monoclinic FeBiTe (P2_1/c, monoclinic) was studied in LAK (remark: doubtful: the cells may differ in a second way, such as a distortion that only some of them made, so their differences needn't come from the stated change), where its calculated smallest valence-to-conduction band gap at the same k-point equals 0.678 eV. Within DD-r²SCANH, rhombohedral LuIn3GaN5 (R3m, rhombohedral) is found to have a calculated smallest valence-to-conduction band gap at the same k-point of 1.392 eV. Within DFT-HSE06, tetragonal Rb2HfBrI5 (I4mm, tetragonal) is found to have a calculated smallest valence-to-conduction band gap at the same k-point of 3.031 eV. orthorhombic MgTiO3 (Cmcm, orthorhombic) was studied in DD-r²SCANH+SOC, where its calculated smallest valence-to-conduction band gap at the same k-point equals 4.282 eV. Experiment gives MgTiO3 (R-3) a band gap of 3.7 eV (298 K). Within AK13, tetragonal RbKZnO2 (I4mm, tetragonal) is found to have a calculated smallest valence-to-conduction band gap at the same k-point of 3.912 eV. orthorhombic Cu2SiS2Te (Imm2, orthorhombic) (at 16 GPa) was studied in HSEsol, where its calculated smallest valence-to-conduction band gap at the same k-point equals 1.870 eV. MoTe2 (P-6m2) was studied in RS-DDH, where its calculated smallest valence-to-conduction band gap at the same k-point equals 1.417 eV. Measurements on MoTe2 (P63/mmc) find a smallest direct gap of 1.06 eV (roughly, as the A exciton's energy, at an unstated temperature, by spectroscopic ellipsometry, on exfoliated multilayer flakes). Within HISS+SOC, trigonal BaTlO6I (P312, trigonal) is found to have a calculated smallest valence-to-conduction band gap at the same k-point of 4.393 eV. wurtzite AlN (P63mc) (+2.25% shear strain between [0001] and [1-100]) was studied in DFT (LDA), where its calculated smallest valence-to-conduction band gap at the same k-point equals 4.243 eV. In experiments on unstrained AlN (P63mc), the band gap is 6.1 eV (direct). Within DD-RSH-CAM, trigonal ZnO (P3m1, trigonal) (+2.4% biaxial strain in the (0001) plane, other dimensions held) is found to have a calculated smallest valence-to-conduction band gap at the same k-point of 3.608 eV. Experiment gives unstrained ZnO (P63mc) a band gap of 3.44 eV. Within TPSS, ilmenite CdSnO3 (R-3) (+1.2% biaxial strain in the (10-10) plane) is found to have a calculated smallest valence-to-conduction band gap at the same k-point of 1.309 eV. Experiment gives unstrained CdSnO3 (ilmenite, R-3) a band gap of 3.07 eV. Within DFT-r2SCAN, orthorhombic CdTiO3 (Cmc2_1, orthorhombic) (on the lattice of ZnTiO3) is found to have a calculated smallest valence-to-conduction band gap at the same k-point of 2.703 eV. Measurements on unstrained CdTiO3 (Pnma) find a band gap of 2.8 eV (powder, diffuse reflectance). Within DFT-HSE06, Ga8P7As (F-43m) is found to have a calculated smallest valence-to-conduction band gap at the same k-point of 2.120 eV. BeZn3Se3Te (P3m1) was studied in DD-RSH-CAM, where its calculated smallest valence-to-conduction band gap at the same k-point equals 2.166 eV. rhombohedral Al7N2P4As (R3m, rhombohedral) (on the lattice of Ga7N2P4As) was studied in HISS, where its calculated smallest valence-to-conduction band gap at the same k-point equals 0.953 eV. Within DFT-r2SCAN, tetragonal SnSi2 (I4_1/amd, tetragonal) (+1.6% biaxial strain in the (110) plane) is found to have a calculated smallest valence-to-conduction band gap at the same k-point of 0.191 eV. Within DFT-HSE06, CdSnGeZnSe4 (Pm) is found to have a calculated smallest valence-to-conduction band gap at the same k-point of 1.444 eV and a hole conductivity effective mass (directional harmonic mean) of 0.561 m₀. Within HISS, tetragonal Zn4O3S (I-42m, tetragonal) (at 12 GPa) is found to have a calculated smallest valence-to-conduction band gap at the same k-point of 3.361 eV. Within r²SCAN+rVV10, cubic NaMgHgSb (F-43m, cubic) is found to have a calculated smallest valence-to-conduction band gap at the same k-point of 0.749 eV. monoclinic Rb2AuAgTe2 (C2/m, monoclinic) (on the lattice of Rb2AuAgSe2) was studied in optB88-vdW, where its calculated smallest valence-to-conduction band gap at the same k-point equals 1.405 eV. orthorhombic GaBNP (Pmc2_1, orthorhombic) was studied in WC, where its calculated smallest valence-to-conduction band gap at the same k-point equals 0.608 eV. rhombohedral Ba2AgO2I (R-3m, rhombohedral) was studied in optPBE-vdW, where its calculated smallest valence-to-conduction band gap at the same k-point equals 2.749 eV. Within evGW@r²SCAN, tetragonal MgHg2Zn2Se5 (I-4m2, tetragonal) is found to have a calculated smallest valence-to-conduction band gap at the same k-point of 1.530 eV. monoclinic Y4S2TeSeH4 (C2/m, monoclinic) was studied in SCAN, where its calculated smallest valence-to-conduction band gap at the same k-point equals 2.293 eV. Within DFT (LDA), rhombohedral LaAlIn2O6 (R-3, rhombohedral) is found to have a calculated smallest valence-to-conduction band gap at the same k-point of 2.712 eV. Within optB88-vdW, hexagonal Ba3B2Ti3O12 (P-62m, hexagonal) (+0.8% biaxial strain in the (0001) plane) is found to have a calculated smallest valence-to-conduction band gap at the same k-point of 2.587 eV. Within DD-PBE0, Li2AlGaI8 (C2) is found to have a calculated smallest valence-to-conduction band gap at the same k-point of 4.881 eV. Pb2HgZn3Te6 (P3m1) was studied in GLLB-SC, where its calculated smallest valence-to-conduction band gap at the same k-point equals 0.892 eV. Rb3YCl6 (R-3) was studied in HSE03, where its calculated smallest valence-to-conduction band gap at the same k-point equals 6.324 eV, its Voigt–Reuss–Hill shear modulus equals 5.43 GPa, its isotropic Young's modulus in the Voigt–Reuss–Hill (VRH) scheme equals 14.39 GPa, its elastic constant C11 equals 24.65 GPa, its elastic constant C12 equals 12.73 GPa and its elastic constant C13 equals 8.61 GPa. orthorhombic GaAl3As3Sb (Pmm2, orthorhombic) was studied in DFT-HSE06, where its calculated smallest valence-to-conduction band gap at the same k-point equals 1.579 eV. Within DFT-HSE06, rhombohedral LaTeF (R-3m, rhombohedral) is found to have a calculated smallest valence-to-conduction band gap at the same k-point of 2.179 eV. Within DFT-HSE06, MgZnGeS4 (I-4) is found to have a calculated smallest valence-to-conduction band gap at the same k-point of 3.538 eV.